Calculations on LiYNa2I5Br in P1, triclinic with PBEsol (remark: without LO-TO splitting) yield an ω_max(Γ) of 228 cm-1.
Calculations on GaNaFr2Cl5F in I4mm, tetragonal with PBEsol yield a lowest optical phonon frequency at Γ (imaginary shown as negative) of 22.89 cm-1, a direction-averaged optical dielectric constant of 3.074, a long-wavelength refractive index n∞ averaged over polarisation directions of 1.753 and a signed birefringence (nε − nω) of -0.025.
Calculations on Au5Ir2 in C2/m, monoclinic with r2SCAN yield a lowest optical phonon frequency at Γ (imaginary shown as negative) of 54.85 cm-1.
With r2SCAN, we obtain for Ti6Zr2HfCN2 in Cm, monoclinic a volume per atom of 15.3 A^3/atom.
With MACE-MPA-0 (machine-learned potential), we obtain for rutile titanium dioxide in P4_2/mnm, tetragonal a volume per atom of 10.7 A^3/atom. In experiments on TiO2 (P42/mnm), the volume is 10.38 Å³/atom (diffraction).
Calculations on CrB-type nickel monoboride with TM yield a DOS near EF (about ±0.2 eV) of 0.281 states/eV per atom and an average Fermi velocity of 4.900 10⁵ m/s.
Calculations on Cd4S2SeTe in R3m (+0.75% uniaxial strain along [1-100]) with r2SCAN0+SOC yield a volume per atom of 28.2 A^3/atom.
Calculations on CdRh3 in P6_3/mmc, hexagonal with HSE06 yield a lowest optical phonon frequency at Γ (imaginary shown as negative) of 75.65 cm-1.
With r2SCAN, we obtain for RuCrTiTa in P4mm, tetragonal a mass density of 10.75 g/cm^3, an average nearest-neighbor distance of 2.664 Å, a lattice parameter a of 3.081 Å, a unit cell dimension c of 6.218 Å and an avg. NN distance at the Ti site (14 neighbors) of 2.849 Å.
Calculations on RuCo3Y2P4 in C222, orthorhombic with PET-OMat-S (machine-learned potential) yield an arithmetic mean of the Voigt and Reuss shear moduli of 92.44 GPa, a Young's modulus (Voigt–Reuss–Hill average) of 230.6 GPa, a highest Gamma-point phonon wavenumber of the calculated cell of 424.1 cm-1, an YCo2P2–YRu2P2 mixing energy (I4/mmm endmembers as reference) of 20.34 meV per atom, a Poisson's ratio (Voigt–Reuss–Hill average) of 0.247 and a longitudinal wave velocity of the polycrystalline aggregate of 6.389 km s⁻¹.
With r2SCAN, we obtain for ordered Cd0.5Zn1.5SnO4 in R-3m, rhombohedral a lowest optical phonon frequency at Γ (imaginary shown as negative) of 86.70 cm-1.
With LDA, we obtain for CuTi2ZrN in P4/mmm, tetragonal a lowest optical phonon frequency at Γ (imaginary shown as negative) of 110.1 cm-1.
Calculations on silicon in C2/m, monoclinic (at p = 2 GPa) with PET-OMat-S (machine-learned potential) yield an average lattice thermal conductivity at 300 K of 56.55 W/m-K and a κl,avg (300 K, no isotope scattering) of 58.46 W/m-K. Measurements on Si (diamond, Fd-3m) at ambient pressure find a thermal conductivity of 1.45 W/(cm K) (300 K).
Calculations on In2BaO4 in I4_1/amd, tetragonal (same cell size and shape as BaAu2O4) with EV93 yield a calculated minimum direct band gap of 2.255 eV. Experiment gives unstrained In2BaO4 (monoclinic, P21/c) a band gap of 2.8 eV (powder, diffuse reflectance).
Calculations on lithium stannate in Cmmm, orthorhombic (+1.2% uniaxial strain parallel to [100]) with rigid-ion Morse (force field) yield a lowest optical phonon frequency at Γ (imaginary shown as negative) of 190.4 cm-1.
Calculations on BiSr2SbO6 in R-3, rhombohedral with PBEsol+D3(BJ) yield a volume per atom of 14.7 A^3/atom.
With HISS+SOC, we obtain for Ti2Hf2N4SO in Amm2, orthorhombic a volume per atom of 16.7 A^3/atom.
With PBEsol, we obtain for ordered Cd0.5Zn0.5Se0.5Te0.5 in Pmm2, orthorhombic (remark: without LO-TO splitting) an ω_max(Γ) of 184 cm-1.
Calculations on ordered Cd0.5Hg0.25Mg0.25S in Pmm2, orthorhombic with MS-B86bl yield a volume per atom of 25.4 A^3/atom.
With SevenNet-0 (machine-learned potential), we obtain for TaBiSr2O6 in R-3, rhombohedral a volume per atom of 15.2 A^3/atom.
Calculations on TaNbCSn in P-3m1, trigonal (same cell size and shape as VNbCSn) with r2SCAN yield an average nearest-neighbor distance of 2.342 Å and an avg. NN distance at the Ta site (3 neighbors) of 2.164 Å.
Calculations on ordered Sn0.5Ge0.5 in Imm2, orthorhombic with PET-MAD-S 1.6+D3(BJ) (machine-learned potential) yield a volume per atom of 28.6 A^3/atom.
With MACE-MPA-0 (machine-learned potential), we obtain for TaY3S7 in Cmcm, orthorhombic an incompressibility of 77 GPa.
Calculations on barium orthovanadate in R-3m, rhombohedral (at p = 8 GPa) with r2SCAN yield a calculated band gap of 4.31 eV. Measurements on Ba3V2O8 (R-3m) at ambient pressure find a band gap of 3.8 eV (powder, diffuse reflectance).
Calculations on K2CsBr3 in Immm, orthorhombic with PBEsol (remark: without LO-TO splitting) yield an ω_max(Γ) of 118 cm-1.
With SevenNet-l3i5 (machine-learned potential), we obtain for VTa4N5 in P-6m2, hexagonal a volume per atom of 10.7 A^3/atom.
With PET-OMAD-S (machine-learned potential), we obtain for Zn3Au2Sc3 in P-62m, hexagonal an arithmetic mean of the Voigt and Reuss shear moduli of 36.23 GPa, a Young's modulus (Voigt–Reuss–Hill average) of 95.91 GPa, a c11 of 130.0 GPa, a c12 of 69.20 GPa, a c13 of 74.94 GPa and a c33 of 117.7 GPa.
Calculations on ScRhPtPd in Pmmm with HSE06 yield a lowest optical phonon frequency at Γ (imaginary shown as negative) of 125.3 cm-1.
Calculations on B2NP in Pmn2_1, orthorhombic with HSE06 yield an incompressibility of 237 GPa.
Calculations on CaZnGa2 in Cmcm with r2SCAN yield a DOS near EF (about ±0.2 eV) of 0.331 states/eV per atom.
Calculations on Bi2Ba3O5Se in P4/mmm, tetragonal with PBEsol yield a volume per atom of 20.9 A^3/atom.
Calculations on Ga2SbSe in P4/mmm with SCAN (remark: doubtful) yield an average Fermi velocity of 9.624 10⁵ m/s.